First-principles data

Task: estimate the r2SCAN result for Y₆AsPS₄ (space group C2/m, monoclinic).
Answer: V/N 22 Å^3/atom

Q: What does LDA give for 3R-WSe₂ (ε_biax = -0.5% in the (0001) plane)?
A: The V/N is 19 Å^3/atom.
As measured, unstrained WSe2 (P63/mmc) has a volume of 20.26 Å³/atom (diffraction).

Q: What does r2SCAN give for TiRh (space group P2/m, monoclinic)?
A: The V/N is 15 Å^3/atom.
In the lab, TiRh (P4/mmm) shows a volume of 14.95 Å³/atom (diffraction).

Task: estimate the r²SCAN+D4 result for Cs2RbKI4 (space group Cmmm).
Answer: V/N 53 Å^3/atom

Task: estimate the PBEsol result for ordered Mg₀.₇₅Zn₀.₂₅Se (space group Amm2, orthorhombic) (ε_biax = -2% in the (010) plane).
Answer: V/N 26 Å^3/atom

Task: estimate the PBEsol result for BaAl₂S₄ (space group Cccm, orthorhombic).
Answer: V/N 25 Å^3/atom

Q: What does PBEsol give for ordered Ge₀.₂₅Si₀.₇₅ (space group R3̄, rhombohedral) (+1% uniaxial deformation along [0001])?
A: The V/N is 19 Å^3/atom.

Task: estimate the vdW-DF3-opt1 result for ordered Mg₀.₅Cd₀.₅Pt (space group I4/mmm, tetragonal).
Answer: V/N 16 Å^3/atom

Task: estimate the vdW-DF-cx result for CdSnN₂ (space group I4̄2d, tetragonal).
Answer: V/N 16 Å^3/atom

Q: What does r2SCAN give for LaLuSeS (space group Cm, monoclinic)?
A: The V/N is 24 Å^3/atom.

Task: estimate the HSE06 result for Ba₂SrAs₂ (space group P3̄m1, trigonal).
Answer: V/N 36 Å^3/atom

Task: estimate the Tersoff (force field) result for wurtzite GaN (space group P6₃mc, hexagonal) (+1.2% uniaxial deformation along [112̄0]).
Answer: V/N 11 Å^3/atom
Experiment gives unstrained GaN (P63mc) a volume of 11.52 Å³/atom (diffraction).